When triclinic Co4Pd5PtNi2 [P1, No. 1] (P1 order with 40% unlike pairs) is calculated with PET-OMat-S (machine-learned potential), the V/N is 13.4 Å3/atom.

When orthorhombic KTaO3 [Cmmm, No. 65] is calculated with HSE, the V/N is 13.4 Å3/atom. As measured, KTaO3 (Pm-3m) has a volume of 12.69 Å³/atom (298 K, diffraction).

We ran r²SCAN on Ba3Ge2Si2 [Immm] and found that its V/N is 29.3 Å3/atom.

We ran SevenNet-l3i5 (machine-learned potential) on GaCdBi2 [Fm-3m] and found that its V/N is 27.0 Å3/atom.

When triclinic C4H20Al4Cl2P2O6 [P-1, No. 2] is calculated with rVV10 (remark: doubtful: the cell isn't fully relaxed), the V/N is 11.1 Å3/atom.

We ran HSE06+D3 on Ti3PtS8 [R-3m] and found that its V/N is 19.8 Å3/atom.

When orthorhombic Mn3Zn11 [Immm, No. 71] is calculated with GGA-PBEsol, the V/N is 13.9 Å3/atom.

We ran MACE-MPA-0 (machine-learned potential) on rhombohedral In2Al5P5As2 [R3m, No. 160] and found that its V/N is 23.0 Å3/atom.

When triclinic BiPTe2S4 [P1, No. 1] is calculated with GGA-PBEsol, the V/N is 27.3 Å3/atom.

When chalcopyrite CdSnAs2 (-1.5% biaxial strain in the (110) plane) is calculated with r²SCAN, the V/N is 27.9 Å3/atom.

We ran SevenNet-0 (machine-learned potential) on orthorhombic Hf4CO [Cmmm, No. 65] and found that its V/N is 16.0 Å3/atom.

When LaPtGaO6 [P312] is calculated with GGA-PBEsol, the V/N is 13.2 Å3/atom.

We ran LAK on trigonal GaAl3N2P2 [P3m1, No. 156] and found that its V/N is 15.6 Å3/atom.

We ran HSE on orthorhombic MgHgS2 [Pmc2_1, No. 26] and found that its V/N is 24.3 Å3/atom.

When RuPd2NiSi4 [Pm] (-1% uniaxial strain along [010]) is calculated with GGA-PBEsol, the V/N is 13.5 Å3/atom.

When monoclinic C34H28N4 [C2/m, No. 12] (at 3 GPa) is calculated with r2SCAN+D3(BJ)-ATM, the V/N is 8.3 Å3/atom. When C34H28N4 (C2/m) at ambient pressure is measured, the volume is 10.25 Å³/atom (296 K, diffraction).